{"formula": "cubic Nb₂TiMo", "sg": "No. 225", "xc": "MS0", "near-Fermi-level density of states (DOS, window half-width ≈ 0.2 eV) [states/eV per atom]": 1.462, "⟨vF⟩ [10⁵ m/s]": 4.470}
{"formula": "orthorhombic Mg₂Au₃Zn₃", "sg": "No. 38", "case": "cell parameters taken from Mg₂Ir₃Zn₃", "xc": "vdW-DF2", "remark": "doubtful: this method may have relaxed the cell to another structure than the given one", "near-Fermi-level density of states (DOS, window half-width ≈ 0.2 eV) [states/eV per atom]": 0.281}
{"formula": "HfZn3", "sg": "Pm-3m", "case": "on the lattice of NbZn3", "xc": "PBEsol", "near-Fermi-level density of states (DOS, window half-width ≈ 0.2 eV) [states/eV per atom]": 0.559, "⟨vF⟩ [10⁵ m/s]": 5.044, "G_VRH [GPa]": 64.56, "isotropic Young's modulus in the Voigt–Reuss–Hill (VRH) scheme [GPa]": 171.0, "C11 [GPa]": 203.2, "C12 [GPa]": 141.7}
{"formula": "tetragonal RhCu₂Al", "sg": "No. 123", "xc": "PBEsol", "near-Fermi-level density of states (DOS, window half-width ≈ 0.2 eV) [states/eV per atom]": 0.244, "⟨vF⟩ [10⁵ m/s]": 6.390, "G_VRH [GPa]": 80.27, "isotropic Young's modulus in the Voigt–Reuss–Hill (VRH) scheme [GPa]": 210.4, "direction-averaged Drude plasma frequency [eV]": 5.366, "in-plane Drude plasma frequency [eV]": 6.088}
{"formula": "tetragonal ScZrAl", "sg": "No. 129", "xc": "PBEsol", "near-Fermi-level density of states (DOS, window half-width ≈ 0.2 eV) [states/eV per atom]": 0.783, "G_VRH [GPa]": 46.57, "isotropic Young's modulus in the Voigt–Reuss–Hill (VRH) scheme [GPa]": 118.6, "C11 [GPa]": 144.6, "C12 [GPa]": 38.98, "C13 [GPa]": 74.24}
{"formula": "tetragonal LaIn₂Al", "sg": "No. 123", "xc": "optB88-vdW", "near-Fermi-level density of states (DOS, window half-width ≈ 0.2 eV) [states/eV per atom]": 0.499}
{"formula": "tetragonal V₈Rh", "sg": "No. 139", "case": "-1.2% [001] uniaxial strain", "xc": "r2SCAN", "near-Fermi-level density of states (DOS, window half-width ≈ 0.2 eV) [states/eV per atom]": 1.126, "total energy per atom referenced to zero strain [meV per atom]": 1.336, "stress along the uniaxial loading direction (positive for tension) [GPa]": -2.191}
{"formula": "tetragonal CaMgPt₂Al", "sg": "No. 119", "xc": "r2SCAN", "near-Fermi-level density of states (DOS, window half-width ≈ 0.2 eV) [states/eV per atom]": 0.377, "direction-averaged Drude plasma frequency [eV]": 5.621, "in-plane Drude plasma frequency [eV]": 5.334, "ħω_p,c [eV]": 6.155, "direction-averaged resistivity scaling figure of merit (ρ0λ) [10⁻¹⁶ Ω m²]": 13.20, "basal-plane resistivity scaling figure of merit (ρ0λ) [10⁻¹⁶ Ω m²]": 14.27}
{"formula": "ZrNi2In3", "sg": "P6/mmm", "xc": "HSE06", "near-Fermi-level density of states (DOS, window half-width ≈ 0.2 eV) [states/eV per atom]": 0.342}
{"formula": "tetragonal MoPd₄", "sg": "No. 87", "case": "(001) plane strained biaxially by +3%, remaining dimensions unchanged", "xc": "r2SCAN-L", "near-Fermi-level density of states (DOS, window half-width ≈ 0.2 eV) [states/eV per atom]": 0.890, "total energy per atom referenced to zero strain [meV per atom]": 32.31, "average in-plane normal stress (+ tensile, − compressive) [GPa]": 10.47}
{"formula": "orthorhombic Mn₂RhB₂", "sg": "No. 65", "xc": "mBEEF", "near-Fermi-level density of states (DOS, window half-width ≈ 0.2 eV) [states/eV per atom]": 0.375, "spin polarisation of the electronic states near the Fermi level [%]": 25.11, "maximum local spin moment [μ_B]": 3.172}
{"formula": "BiGeTe2", "sg": "R-3m", "xc": "HSE06", "near-Fermi-level density of states (DOS, window half-width ≈ 0.2 eV) [states/eV per atom]": 0.441, "⟨vF⟩ [10⁵ m/s]": 9.979}
{"formula": "rhombohedral Ir₂Cu₂Ni", "sg": "No. 166", "case": "cell parameters taken from Ir₂Cu₂Pd", "xc": "AM05", "near-Fermi-level density of states (DOS, window half-width ≈ 0.2 eV) [states/eV per atom]": 0.970, "spin polarisation of the electronic states near the Fermi level [%]": -12.50, "maximum local spin moment [μ_B]": 0.262}
{"formula": "orthorhombic WRu₂Ag", "sg": "No. 40", "xc": "OFR2", "near-Fermi-level density of states (DOS, window half-width ≈ 0.2 eV) [states/eV per atom]": 0.786}
{"formula": "trigonal Si₅C", "sg": "No. 156", "xc": "HSEsol", "near-Fermi-level density of states (DOS, window half-width ≈ 0.2 eV) [states/eV per atom]": 0.027}
{"formula": "tetragonal Ir₄PdPt₃", "sg": "No. 139", "case": "cell parameters taken from Co₄PdPt₃", "xc": "r2SCAN", "near-Fermi-level density of states (DOS, window half-width ≈ 0.2 eV) [states/eV per atom]": 1.107}
{"formula": "tetragonal NbPd₂Cu", "sg": "No. 123", "xc": "WC", "near-Fermi-level density of states (DOS, window half-width ≈ 0.2 eV) [states/eV per atom]": 1.887, "⟨vF⟩ [10⁵ m/s]": 1.960}
{"formula": "GdPd2In", "sg": "Fm-3m", "xc": "HSE06", "near-Fermi-level density of states (DOS, window half-width ≈ 0.2 eV) [states/eV per atom]": 0.469, "spin polarisation of the electronic states near the Fermi level [%]": -6.89, "maximum local spin moment [μ_B]": 7.117}
{"formula": "orthorhombic NiCuAl", "sg": "No. 38", "xc": "r2SCAN", "near-Fermi-level density of states (DOS, window half-width ≈ 0.2 eV) [states/eV per atom]": 0.349}
{"formula": "hexagonal InFeO₃", "sg": "No. 194", "case": "at 9 GPa", "xc": "PBEsol", "remark": "not the ground state", "near-Fermi-level density of states (DOS, window half-width ≈ 0.2 eV) [states/eV per atom]": 0.640, "spin polarisation of the electronic states near the Fermi level [%]": -84.63, "maximum local spin moment [μ_B]": 2.255}
{"formula": "cubic MnCu₄In", "sg": "No. 216", "experiment": "MnCu4In (P63mc): ordered moment = 4.5 μB (for Mn, at 22 K, by neutron diffraction)", "xc": "LDA", "near-Fermi-level density of states (DOS, window half-width ≈ 0.2 eV) [states/eV per atom]": 0.316, "spin polarisation of the electronic states near the Fermi level [%]": 40.04, "maximum local spin moment [μ_B]": 3.537}
{"formula": "cubic Ta₃Ru", "sg": "No. 225", "xc": "rev-vdW-DF2", "near-Fermi-level density of states (DOS, window half-width ≈ 0.2 eV) [states/eV per atom]": 0.608, "⟨vF⟩ [10⁵ m/s]": 5.068, "energy relative to the P4/mmm phase [meV per atom]": 59.86}
{"formula": "ZrAgCuSn", "sg": "F-43m", "xc": "rev-vdW-DF2", "near-Fermi-level density of states (DOS, window half-width ≈ 0.2 eV) [states/eV per atom]": 0.484, "⟨vF⟩ [10⁵ m/s]": 4.283}
{"formula": "MAX-phase V₂CGe", "case": "at 3 GPa", "xc": "r2SCAN", "near-Fermi-level density of states (DOS, window half-width ≈ 0.2 eV) [states/eV per atom]": 0.597}
{"formula": "orthorhombic Sc₃As₂S", "sg": "No. 71", "xc": "MS0", "remark": "doubtful: the average over energy may be far from the value at the Fermi level itself, and can even change the other way", "near-Fermi-level density of states (DOS, window half-width ≈ 0.2 eV) [states/eV per atom]": 0.280}
{"formula": "Ru3Al", "sg": "Fm-3m", "xc": "r2SCAN", "near-Fermi-level density of states (DOS, window half-width ≈ 0.2 eV) [states/eV per atom]": 0.870, "⟨vF⟩ [10⁵ m/s]": 2.614, "spin polarisation of the electronic states near the Fermi level [%]": 49.04, "maximum local spin moment [μ_B]": 1.667}
{"formula": "tetragonal La₄Ag₃Zn", "sg": "No. 123", "case": "at 8 GPa", "xc": "LDA", "near-Fermi-level density of states (DOS, window half-width ≈ 0.2 eV) [states/eV per atom]": 1.006}
{"formula": "monoclinic Mo₂Ru₂CN", "sg": "No. 6", "xc": "WC", "near-Fermi-level density of states (DOS, window half-width ≈ 0.2 eV) [states/eV per atom]": 0.566}
{"formula": "MoSi2-type Au₂Al", "sg": "No. 139", "case": "biaxial ε∥ = +0.5%, (001) plane", "xc": "PBEsol+SOC", "near-Fermi-level density of states (DOS, window half-width ≈ 0.2 eV) [states/eV per atom]": 0.249, "⟨vF⟩ [10⁵ m/s]": 10.94, "total energy per atom referenced to zero strain [meV per atom]": 0.358, "average in-plane normal stress (+ tensile, − compressive) [GPa]": 0.717}
{"formula": "trigonal GeSiC", "sg": "No. 156", "case": "at 12 GPa", "xc": "LDA", "near-Fermi-level density of states (DOS, window half-width ≈ 0.2 eV) [states/eV per atom]": 0.191}
{"formula": "tetragonal Cd₄SnS₅", "sg": "No. 139", "case": "at 2 GPa", "xc": "rev-vdW-DF2", "near-Fermi-level density of states (DOS, window half-width ≈ 0.2 eV) [states/eV per atom]": 0.116}
{"formula": "BaZnGa", "sg": "P4/nmm", "xc": "optB88-vdW", "remark": "doubtful: the average over energy may be far from the value at the Fermi level itself, and can even change the other way", "near-Fermi-level density of states (DOS, window half-width ≈ 0.2 eV) [states/eV per atom]": 0.612}